Computed values

CH [P-3m1] by MN12-SX → computed band-gap energy 4.36 eV
Rb2ScAgCl6 [Fm-3m] by SCAN0 → computed band-gap energy 5.97 eV
HfN₂Zn [P3m1, no. 156] by rSCAN → computed band-gap energy 2.68 eV
CLaN₂O₂Y [P3m1, no. 156] by r2SCAN meta-GGA → computed band-gap energy 4.27 eV
Ta2Nb4Mo5W [Cm] by HSEsol → computed band-gap energy 0.00 eV
Si4GeSn3 [Pmm2], +0.8% biaxial strain in the (010) plane by HSE06 hybrid DFT (remark: doubtful) → computed band-gap energy 0.23 eV
stannite Cu₂SiTe₄Zn, pressurized to 1.5 GPa by GW (G0W0 from HSE06) → computed band-gap energy 1.16 eV [experiment: Cu2SiTe4Zn (tetragonal, I-42m) at ambient pressure: band gap 1.47 eV]
Li2CuAsS4 [I-42m] by HSE06 hybrid DFT → computed band-gap energy 2.22 eV
AgAlTe2 [I-42d] by HSE06 hybrid DFT → computed band-gap energy 2.05 eV [experiment: band gap 2.27 eV (chalcopyrite, direct)]
Cs₂F₆GaRb [C2/m, no. 12] by DFT (PBEsol) → computed band-gap energy 6.21 eV
Sc2InAlN4 [P2/m], +3.6% uniaxial strain along [100] by HSE06 hybrid DFT → computed band-gap energy 2.47 eV
IrTi₃ [Fm3̄m, no. 225] by HSE06 hybrid DFT → computed band-gap energy 0.00 eV [experiment: IrTi3 (Pm-3n): band gap 0 eV (a metal, no gap)]
Br₅Cs₄Tl [I4, no. 79] by HSE06 hybrid DFT → computed band-gap energy 4.85 eV
MgZr [P4/nmm, no. 129] by HSE06 hybrid DFT → computed band-gap energy 0.00 eV
TiSi2C3 [P3m1], +1% biaxial strain in the (10-10) plane, other dimensions held by DFT (PBEsol) → computed band-gap energy 1.18 eV
H3BOF4 [P-1], at 6 GPa by HSE06+D3(BJ) → computed band-gap energy 10.91 eV